DFT results

* LaSc2NO2 (P-3m1): MS0 (remark: doubtful: it includes the strain energy of another functional's geometry) formation energy per atom -2.8 eV/atom
* Hg2SnGeAs3P (P1): BEEF-vdW formation energy per atom 0.1 eV/atom
* VSe2, substitutional I impurity at the Se site in a sheet, 12.5% I doping: HLE16 total magnetization of the cell 5 Bohr magnetons, maximum atom-resolved spin moment 2.300 Bohr magnetons
* orthorhombic MnFeGe (Pnma): vdW-DF-cx density of states within about 0.4 eV of the Fermi energy 0.587 states/eV per atom, spin polarization near EF -46.19 %, maximum atom-resolved spin moment 2.939 Bohr magnetons
* tetragonal Mn3N2 (I4/mmm): vdW-DF2 density of states within about 0.4 eV of the Fermi energy 0.673 states/eV per atom, maximum atom-resolved spin moment 2.531 Bohr magnetons; vs expt.: ordered moment = 3.4 μB (for Mn, 11 K, neutron powder diffraction)
* V5RuFe4 (P4/mmm): MS-B86bl (remark: doubtful: it includes the strain energy of another functional's geometry) formation energy per atom -0.2 eV/atom
* monoclinic K2Li2ThS4 (C2/m): GAM (remark: doubtful) effective mass of electrons 3.87 m0
* monoclinic ordered PtSe1.5Te0.5 (C2/m), substitutional Sb impurity at the Pt site (next to 5 Se and 1 Te), 1 out of 12: rVV10 energy of substitution 0.8 eV